DFT results

## CuBiS2 in R-3m
GGA-PBEsol results
atomic volume: 19.1 Å³/atom
experiment: CuBiS2 (Pnma): volume 21.81 Å³/atom (diffraction)

## CoO in I-4m2
rigid-ion Morse (force field) results
remark: doubtful
atomic volume: 12.0 Å³/atom
experiment: CoO (Fm-3m): volume 9.65 Å³/atom (diffraction)

## Au2S3I in R-3m
GGA-PBEsol results
atomic volume: 23.5 Å³/atom

## In4GaP3Sb2 in R3m, -4.5% biaxial strain in the (11-20) plane
GGA-PBEsol results
atomic volume: 26.4 Å³/atom

## Li2TaNbO6 in R3, +2% uniaxial strain along [0001]
GGA-PBEsol results
atomic volume: 10.6 Å³/atom

## GdCo12C6 in R-3m
PBE+U results
atomic volume: 9.5 Å³/atom

## LaScO3 in P2_1/m
MACE-MPA-0 (machine-learned potential) results
atomic volume: 16.3 Å³/atom
experiment: LaScO3 (Pnma): volume 13.31 Å³/atom (diffraction)

## Sn2CSe6 in C222, 3 GPa
GGA-PBE results
atomic volume: 32.3 Å³/atom

## 2H-AlP
vdW-DF-cx results
atomic volume: 20.6 Å³/atom

## NaAg2 in Fd-3m, 2.5 GPa
MACE-MPA-0 (machine-learned potential) results
atomic volume: 20.8 Å³/atom
experiment: NaAg2 (Fd-3m) at ambient pressure: volume 20.72 Å³/atom (diffraction)

## Ti3VO8 in Cmmm, (100) in-plane biaxial strain of +1.2%
MACE-MPA-0 (machine-learned potential) results
atomic volume: 10.8 Å³/atom

## Sr2NbTiO6 in P4/mmm, (100) in-plane biaxial strain of +3%
LDA results
atomic volume: 12.7 Å³/atom

## PbCdS2 in Cm
rev-vdW-DF2 results
atomic volume: 23.8 Å³/atom

## Cd2MgSeTe2 in P3m1, (0001) in-plane biaxial strain of +2%
SevenNet-l3i5+D3(BJ) (machine-learned potential) results
atomic volume: 32.7 Å³/atom

## ilmenite-type MnSnO3, (0001) in-plane biaxial strain of +3%
GGA-PBEsol results
atomic volume: 12.3 Å³/atom
experiment: unstrained MnSnO3 (R-3): volume 12.02 Å³/atom (diffraction)

## hexagonal Ni2In in P63/mmc, at 4 GPa
LDA results
atomic volume: 12.9 Å³/atom
experiment: Ni2In (P63/mmc) at ambient pressure: volume 13.56 Å³/atom (diffraction)